Computed values

HgRbSb (P6₃/mmc, #194) by HSE06 with spin-orbit coupling -> HSE06 band gap including spin–orbit coupling 0.32 eV, topological gap (HSE06) 0.32 eV
Na3NbO4 (C2/m) by DFT (r2SCAN) -> density 3.99 g/cm³, energy relative to competing phases 75 meV per atom, cohesive energy per atom 4.99 eV atom⁻¹; vs experiment: Na3NbO4 (monoclinic, C2/m): density = 3.84 g/cm³
Be₄Ni₂P (P4/mmm, #123) by DFT (r2SCAN) -> V/N 10.0 Å^3/atom
iridarsenite (As₂Ir) (P2₁/c, #14) by DFT (r2SCAN) -> slope of wavenumber versus pressure for the highest mode at the Brillouin zone centre 2.56 cm⁻¹ per GPa, mode Grüneisen parameter of the highest-frequency zone-center phonon 1.34, dω/dP of the highest Raman-active mode 2.56 cm⁻¹ per GPa, lowest Grüneisen coefficient of Brillouin-zone-centre vibrations with frequencies exceeding 50 cm⁻¹ 0.50, bulk modulus B under hydrostatic conditions 167 GPa, highest Γ-point phonon frequency without LO–TO splitting 318 1/cm
MoPt2-type Pt₂V (Immm, #71) by DFT (r2SCAN) -> formation energy per atom -0.61 eV atom⁻¹; vs experiment: formation enthalpy = -111.6 kJ/mol (direct synthesis calorimetry at 1473 K)
In5Sn3 (Pmma) by DFT (r2SCAN) -> square root of the Fermi-surface average of v_F² 8.65 10⁵ m/s, ω_p,mid/ω_p,min 3.0
AgCs₂I₆Sb (Fm3̄m, #225) by hybrid DFT (HSE06) -> computed minimum direct band gap 2.01 eV
α-AlBO₄Pb, temperature: 300 by DFT (r2SCAN) -> r2SCAN Boltzmann-transport lattice thermal conductivity κ_l along the best-conducting direction at 300 K 6.39 W/(m K), directionally averaged lattice thermal conductivity κ_l at 300 K for a monoisotopic composition (Peierls–Boltzmann equation, r2SCAN) 5.02 W/(m K), four-phonon contribution to the total scattering rate of heat-carrying phonons at 300 K (BTE, r2SCAN) 5 %, r2SCAN BTE mean free path Λ_50 at 50% thermal conductivity accumulation at 300 K 41.3 nm
Se₂W (P6̄m2, #187) by hybrid DFT (HSE06) -> computed minimum direct band gap 2.01 eV; vs experiment: Se2W (P63/mmc): smallest direct gap = 1.69 eV (0 K, reflectance of the A exciton)
LiS₂Sc (R3̄m, #166) by hybrid DFT (HSE06) -> computed minimum direct band gap 3.65 eV
Ga₃Li (Pm3̄m, #221) by DFT (r2SCAN) -> formation energy per atom -0.16 eV atom⁻¹
PdP2 (C2/c) by DFT (r2SCAN) -> computed minimum direct band gap 0.94 eV
scheelite-type BaO₄W by DFT (r2SCAN) -> V/N 16.8 Å^3/atom
BaGa₃Sn (I4mm, #107) by DFT (r2SCAN) -> net magnetization 0.00 Bohr magnetons per atom
AuLi₃N₄ (P3̄m1, #164) by r2SCAN, harmonic -> lowest zone-center optical phonon frequency from r2SCAN (imaginary modes shown as negative) 51 1/cm, r2SCAN maximum zone-center phonon frequency without the nonanalytic correction 1974 1/cm, lowest wavenumber of the cell-doubling phonons calculated with r2SCAN (negative if imaginary) 22 1/cm, wavenumber of the largest imaginary mode at the r²SCAN level (written as negative, 0 if absent) 0 1/cm, maximum phonon energy ħω_max (r²SCAN) 1974 1/cm, centre of gravity of the r²SCAN vibrational density of states 413 1/cm
KBiHf2O6 (Cm) by DFT (r2SCAN) -> formation energy per atom -2.87 eV atom⁻¹
cubic Laves phase Al₂Yb by PBEsol, Reuss's bound at 300 K -> bulk modulus in the Reuss approximation at 300 K calculated with the PBEsol functional 66 GPa; vs experiment: bulk modulus = 46.7 GPa (290 K)
CoRuZr₂ (Fm3̄m, #225) by DFT (r2SCAN) -> net magnetization 0.27 Bohr magnetons per atom
Nb₄ReRu₃ (Im3̄m, #229) by DFT (r2SCAN) -> formation energy per atom -0.25 eV atom⁻¹
Li₄Si₃Zn₅ (P6̄m2, #187) by DFT-PBEsol -> net magnetization 0.00 Bohr magnetons per atom
AgCuI₂ (P4̄m2, #115) by hybrid DFT (HSE06) -> computed band gap E_g 2.43 eV
KSe₄Ta₂ (Imm2, #44) by DFT (r2SCAN) -> V/N 25.6 Å^3/atom
Cl₄GaLi (I4̄, #82) by r2SCAN, of the electrons alone, at long wavelengths -> birefringence magnitude 0.017, RI 1.623
Cd₆Tm₂Zn (C2/m, #12) by a learned potential, quasi-harmonic to first order, on a structure that the potential relaxed and DFT didn't -> α_L (directional avg., 300 K, ML potential) 20.0 ×10⁻⁶ K⁻¹, Grüneisen parameter γ at 300 K (MLIP) 2.12, MLIP-predicted isochoric thermal pressure coefficient at 300 K 4.04 MPa/K
Al₄SiTe₄ (I4̄, #82) by DFT-PBE -> conduction-band effective mass 0.44 m_0
CsCu₂LaTe₃ (P31m, #157), temperature: 300 by Boltzmann equation in PET-MAD, on a structure that the potential relaxed and DFT didn't -> direction-averaged lattice thermal conductivity at 300 K from the phonon BTE with a machine-learning interatomic potential 0.60 W/(m K), lattice thermal conductivity (LTC) along the highest-LTC direction, MLFF-based BTE, 300 K 0.70 W/(m K), lattice thermal conductivity along the least conductive direction at 300 K (BTE, machine-learned potential) 0.40 W/(m K), MLIP-based Boltzmann-transport lattice thermal conductivity anisotropy (highest/lowest direction) at 300 K 1.76, MLIP-BTE average κ_lat at 300 K with no isotope scattering 0.60 W/(m K), average phonon linewidth-to-frequency ratio at 300 K from the Boltzmann transport equation with a machine-learned interatomic potential 4.6 %
Th3GeC (Cmcm) by DFT (r2SCAN) -> formation energy per atom -0.55 eV atom⁻¹
CaGe₂Zn₂ (I4/mmm, #139) by r2SCAN, from the optical spectrum -> Drude plasma frequency 4.04 eV
CRe₂SiTh (Cmcm, #63) by DFT (r2SCAN) -> formation energy per atom -0.53 eV atom⁻¹
ordered K₂.₅Na₂.₅GaO₄ (P2₁, #4) by DFT (r2SCAN) -> net magnetization 0.00 Bohr magnetons per atom
BGaP₂ (R3m, #160) by DFT (r2SCAN) -> computed band gap E_g 0.71 eV
Al₃F₁₃In₂K₂ (Cmmm, #65) by r2SCAN+rVV10 -> V/N 14.1 Å^3/atom